Simulation summary

| Compound | Space group | Case | measured | Theory | Remark | Result |
|---|---|---|---|---|---|---|
| orthorhombic KAu | Cmcm | - | - | PET-OMAD-S (machine-learned potential) | - | heat of formation -0.2 eV atom⁻¹ |
| orthorhombic Nb5Cr | Cmmm | - | - | HSE12+SOC | - | cell volume per atom 17 Å3/atom |
| orthorhombic V2Zn5Fe | C222 | - | - | HSE12s | doubtful: the cell isn't fully relaxed | magnetic moment 1.0 μB per atom |
| Ruddlesden-Popper Ba2PbO4 | - | - | band gap 1.7 eV (tetragonal, powder) | rMGGAC | - | calculated band gap 2.2 eV |
| monoclinic SrTa2O6 | C2/m | - | SrTa2O6 (orthorhombic, Pnma): band gap 4.4 eV | HSE06 | - | calculated direct band gap 5.833 eV |
| half-Heusler ZrNiGe | - | -1.5% biaxial strain in the (001) plane | - | PBEsol+DMFT | - | largest screened d-shell local moment in the paramagnetic phase 0.021 μ_B; max. instantaneous d moment 1.015 μ_B |
| tetragonal La2CuGaAl6 | P4mm | - | - | HSE06 | doubtful | average DOS within approximately ±0.2 eV of the Fermi level 0.308 states/eV per atom |
| rocksalt SrO | - | -2.4% uniaxial strain along [111], other dimensions held | unstrained SrO (Fm-3m): highest zone-centre phonon 227 cm⁻¹ (infrared dielectric response) | r2SCAN | without LO-TO splitting | maximum zone-center phonon frequency (no LO-TO splitting) 229 cm^-1 |
| tetragonal Zr3MoPt2 | P4/mmm | - | - | LDA | - | average DOS within approximately ±0.2 eV of the Fermi level 0.915 states/eV per atom |
| tetragonal Ir4PdAuZn6 | I4/mmm | - | - | optB88-vdW | doubtful: it includes the strain energy of another functional's geometry | heat of formation -0.3 eV atom⁻¹ |
| chalcopyrite CuGaSe2 | - | -0.5% biaxial strain in the (100) plane | - | r2SCAN | - | lowest ω_opt(Γ) (< 0 if imaginary) 64.80 cm^-1 |
| In3AlP2As2 | P3m1 | -3% uniaxial strain along [1-100] | - | HSE06 | - | calculated direct band gap 0.995 eV; elastic strain energy 6.770 meV per atom; longitudinal stress in uniaxial tension (+) or compression (−) -2.782 GPa |
| tetragonal TiPtPd | P4/nmm | - | - | r2SCAN | - | average DOS within approximately ±0.2 eV of the Fermi level 0.548 states/eV per atom |
| BaSiCl5F | I4mm | - | - | PET-MAD-S 1.6+D3(BJ) (machine-learned potential) | - | highest phonon frequency at q = 0 for the cell used in the calculation 668.6 cm^-1 |
| Sr4Sc4In3Ga | I4mm | +2% uniaxial strain along [110], other dimensions held | - | PBEsol | - | average DOS within approximately ±0.4 eV of the Fermi level 0.779 states/eV per atom; elastic strain energy 2.115 meV per atom; longitudinal stress in uniaxial tension (+) or compression (−) 1.244 GPa |
| hexagonal Au3Cu2In | P-6m2 | on the lattice of Au3Ag2In | - | AM05 | doubtful | average DOS within approximately ±0.2 eV of the Fermi level 0.305 states/eV per atom |